Calculations on Ti2Ga (space group P63/mmc) with PBE yield a formation energy per atom of -0.40 eV/atom. Experimentally, Ti2Ga (P63/mmc) has a formation enthalpy of -117 kJ/mol (give or take 0.015, by high-temperature direct synthesis calorimetry). Calculations on WSiC2 (space group P3m1) with PBEsol (remark: without LO-TO splitting) yield an ω_max(Γ) of 780 cm⁻¹. Calculations on SiGe (space group R-3m) (under uniaxial strain of +1% in the [0001] direction) with Tersoff (force field) yield an energy relative to the unstrained structure of 1.079 meV/atom and a σ (uniaxial, tension positive) of 1.620 GPa. With PBE, we obtain for L10 NiZn (+3% isotropic strain within the (001) plane) a strain perpendicular to the (001) plane of -4.792 %.